DFT results

* ordered Hf0.5Zr0.5O2 [Pc], at 5 GPa: PBEsol (remark: doubtful) longest Hf bond length in the first coordination shell 2.194 angstrom
* γ-Si3N4 [Fd-3m]: non-SCC DFTB (tight binding) energy difference ΔE with respect to the P31c phase 724.3 meV per atom
* Bi2Sb2S3Se3 [R3m]: PBE+D3(BJ) a 4.015 angstrom, unit cell dimension c 55.60 angstrom, calculated density 6.383 g/cc, mean nearest-neighbour distance 2.786 angstrom, shortest bond length from S to its first coordination sphere 2.686 angstrom, longest S bond length in the first coordination shell 2.734 angstrom
* B20 CoSi [P2_13], ε_biax = +0.5% in the (001) plane: PET-OMAD-S (machine-learned potential) (remark: without LO-TO splitting) highest Γ-point phonon frequency 431 cm-1; vs expt.: unstrained CoSi (P213): highest zone-centre phonon = 420 cm⁻¹ (single crystal, infrared reflectivity)
* ordered Sn0.25Ge0.5Si0.25O2 [Immm]: PBEsol longest Si bond length in the first coordination shell 1.960 angstrom
* Ti2Si3C5 [P3m1]: WC (remark: doubtful) reciprocal of the direction-averaged inverse hole effective mass 0.869 m₀
* novgorodovaite (CaCH2O3Cl), ε_biax = +2% in the (001) plane, all other strains zero: HSE06@PBE computed band gap 5.32 eV
* Mo2Co3Ni3 [Pmmm], on the lattice of Fe2Co3Ni3: r2SCAN DOS at EF 1.072 states/eV per atom
* ordered Sc0.75Al0.25N [R-3m], uniaxial strain ε = -1% along [11-20]: revPBE computed minimum direct energy gap 1.474 eV
* Sn2HfRuO6 [Fm-3m]: r2SCAN average DOS within approximately ±0.2 eV of the Fermi level 0.268 states/eV per atom, degree of spin polarisation around EF -100 %, maximum local spin moment 1.409 μB
* Ga2AlN3 [R3], -1.2% biaxial strain in the (0001) plane: PBE E(ε) − E(0) 4.386 meV per atom, mean in-plane stress σ∥ (positive = tensile) -5.240 GPa
* Cr3Ge [Pm-3n], -1% biaxial strain in the (001) plane: PET-OMAD-S (machine-learned potential) E(ε) − E(0) 3.754 meV per atom, mean in-plane stress σ∥ (positive = tensile) -5.222 GPa
* GeInGaSe4 [I-4m2], on the lattice of GeBiGaSe4: PBE mean nearest-neighbour distance 2.676 angstrom, mean In-site bond distance (CN = 6) 2.801 angstrom
* PbHfBa2O6 [P4/mmm], uniaxial strain ε = -1.2% along [001]: r²SCAN+SOC conduction-band effective mass 0.23 m₀
* Ge2Sb2Te5 [Cm], ε_biax = -2% in the (001) plane: PBEsol a 13.08 angstrom, lattice parameter b 5.890 angstrom, unit cell dimension c 9.327 angstrom, calculated density 6.535 g/cc, mean nearest-neighbour distance 2.844 angstrom, shortest bond length from Ge to its first coordination sphere 2.744 angstrom; vs expt.: unstrained Ge2Sb2Te5 (trigonal, P-3m1): density = 6.35 g/cm³ (single crystal, X-ray density)
* WTa3C4 [C2/m], ε_biax = -1.5% in the (001) plane: PET-OMAD-S (machine-learned potential) volume 10.6 Å³ per atom